Crystal & Space group & Method & Remark & Highest phonon wavenumber at q = 0 (without LO–TO splitting) [cm^-1] & observed \\
\hline
lithium pertechnetate & Fd-3m, No. 227 & DFT-PBEsol & without LO-TO splitting & 954 & - \\
H3INNa & P2_1/m, No. 11 & r2SCAN+rVV10 & without LO-TO splitting & 3521 & - \\
CsNbO8P2 & C2/m, No. 12 & DFT-r2SCAN & without LO-TO splitting & 1281 & - \\
lithium fluoroborate & Pmn2_1, No. 31 & DFT-r2SCAN & without LO-TO splitting & 1130 & - \\
LiAu2PS4 & I222 & r2SCAN+D4 & without LO-TO splitting & 535 & - \\
Ba2CaWO6 & I4/m & DFT-r2SCAN & without LO-TO splitting & 829 & highest zone-centre phonon 834 cm⁻¹ (powder, Raman) \\
Ag2GeS3 & Cmc2_1, No. 36 & r2SCAN+rVV10 & without LO-TO splitting & 421 & - \\
Na2Sr(CO3)2 & R-3 & DFT-r2SCAN & without LO-TO splitting & 1417 & - \\